Computed values

According to r2SCAN, Ba2LaNbO6 (space group C2/m) has a cell volume per atom of 16.2 Å³/atom. Measurements on it find a volume of 15.61 Å³/atom (300 K, diffraction). According to PBE, Mg2CdZnS4 (space group Pm) (on the lattice of Mg2CdZnSe4) (remark: without LO-TO splitting) has a top zone-centre optical mode of 271 cm-1. At the SCAN level, ordered Ge0.375Si0.625 (space group Cmm2) (uniaxially strained by +1.6% along [010], zero transverse strain) shows a calculated band gap E_g of 0.60 eV. According to r2SCAN, InGaO3 (space group R-3) (under +3.38% shear between [1-100] and [11-20]) has a calculated band gap E_g of 2.05 eV. Measurements on unstrained InGaO3 (β-Ga2O3 type, C2/m) find a band gap of 3.3 eV (approximate). According to MACE-MPA-0 (machine-learned potential), ScBiO2Se (space group I4mm) has an elastic stiffness coefficient c11 of 147.4 GPa, an elastic stiffness coefficient c12 of 50.87 GPa, an elastic stiffness coefficient c13 of 28.37 GPa, an elastic stiffness coefficient c33 of 113.6 GPa and an elastic stiffness coefficient c44 of -28.45 GPa. According to PET-OMat-S (machine-learned potential), Ag3Cu3N2 (space group P-4m2) (remark: without LO-TO splitting) has a top zone-centre optical mode of 693 cm-1. According to PET-OMat-S (machine-learned potential), TaNb2Ru9 (space group P-3m1) ((10-10) biaxial strain, ε = -0.8%) has an elastic strain energy of 2.679 meV/atom and an average in-plane stress (σ_xx + σ_yy)/2 (tensile > 0) of -3.694 GPa. At the PBEsol level, Nd2V2O7 (space group Fd-3m) ((001) biaxial strain, ε = -1.5%) (remark: doubtful: the cells may be in different spin or electronic states, so their differences needn't come from the stated change) shows a D(E) averaged from about 0.4 eV below to about 0.4 eV above E_F of 1.386 states/eV per atom and an elastic strain energy of 11.88 meV/atom. At the r2SCAN level, CuAl3 (space group R-3m) shows a D(E) averaged from about 0.2 eV below to about 0.2 eV above E_F of 0.348 states/eV per atom. At the WC level, HfMo2N3 (space group P-6m2) shows a D(E) averaged from about 0.4 eV below to about 0.4 eV above E_F of 0.411 states/eV per atom. At the HSE06 level, TiTaO4 (space group Pnc2) shows a maximum local spin moment of 0.666 Bohr magnetons. At the PBE level, Ti2AgAl (space group P4/mmm) shows a cell volume per atom of 16.6 Å³/atom. At the EAM (force field) level, AgAu2 (space group Cmcm) (+1% biaxial strain in the (001) plane) shows an elastic strain energy of 0.858 meV/atom and an average in-plane stress (σ_xx + σ_yy)/2 (tensile > 0) of 0.794 GPa. At the LDA level, W3TiS6Se2 (space group P3m1) shows a D(E) averaged from about 0.4 eV below to about 0.4 eV above E_F of 0.169 states/eV per atom. At the PBEsol level, HfSi3O8 (space group Fmm2) shows a cell volume per atom of 20.4 Å³/atom. According to r2SCAN, Mn2FeNi (space group P4/mmm) (uniaxially strained by -2.25% along [110]) has a net magnetization of 2.15 μB per atom. At the r2SCAN level, TiTaNbN3 (space group C2) shows a D(E) averaged from about 0.4 eV below to about 0.4 eV above E_F of 0.396 states/eV per atom. According to PBEsol, V4Co4N (space group Imm2) has a D(E) averaged from about 0.2 eV below to about 0.2 eV above E_F of 1.168 states/eV per atom, a spin polarization ratio near the Fermi energy of -9.65 % and a maximum local spin moment of 0.374 Bohr magnetons. At the PBEsol level, AlNbO4 (space group P-4m2) shows a cell volume per atom of 9.7 Å³/atom. According to PBEsol, Cu8O3S (space group P-42m) (+1% uniaxial strain along [110]) has a cell volume per atom of 14.0 Å³/atom. At the PBE level, In4Al3GaSe12 (space group R3) shows a heat of formation of -0.55 eV/atom. At the PBE+D3(BJ) level, ordered AsSbSe1.5Te1.5 (space group Cm) shows a mass per unit volume of 6.304 g/cc, an average nearest-neighbor distance of 2.772 Å, an a-axis length of 19.12 Å, a lattice parameter b of 4.032 Å, a length of lattice vector c of 6.978 Å and a conventional unit-cell parameter β of 97.14 °. At the PET-MAD-S 1.6 (machine-learned potential) level, PbGe (space group F-43m) (on the lattice of SnGe) (remark: without LO-TO splitting) shows a top zone-centre optical mode of 218 cm-1. According to LDA, ordered Cd0.5Zn0.5Te (space group P3m1) (uniaxially strained by -3% along [11-20]) has an electron effective mass of 0.07 mₑ. According to PBEsol, umangite (Cu3Se2) ((001) biaxial strain, ε = +0.75%) has a D(E) averaged from about 0.2 eV below to about 0.2 eV above E_F of 0.835 states/eV per atom, an elastic strain energy of 0.451 meV/atom and an average in-plane stress (σ_xx + σ_yy)/2 (tensile > 0) of 0.524 GPa. According to PBEsol0, Ga3PAsSb (space group Imm2) has a calculated band gap E_g of 1.74 eV. According to PBEsol, V2Nb4C3 (space group P-3m1) has a calculated band gap E_g of 0.00 eV. According to r2SCAN, a two-dimensional (2D) nanosheet of HfSTe has a calculated band gap E_g of 0.00 eV. According to PBE, TiWO5 (space group I4mm) has a cell volume per atom of 17.7 Å³/atom. According to r2SCAN, NaCrO2 (space group C2/m) (using the CuCrO2 cell parameters) has a calculated band gap E_g of 0.56 eV. At the TPSS level, a two-dimensional (2D) nanosheet of TiSn2S6 (isotropic in-plane strain of +1.5%) shows an ionization energy of 6.64 eV. According to GW (G₀W₀@PBE), cubic HfO2 (space group Fm-3m) has a calculated band gap E_g of 5.37 eV. In the lab, HfO2 (phase not stated) shows a band gap of 5.93 eV.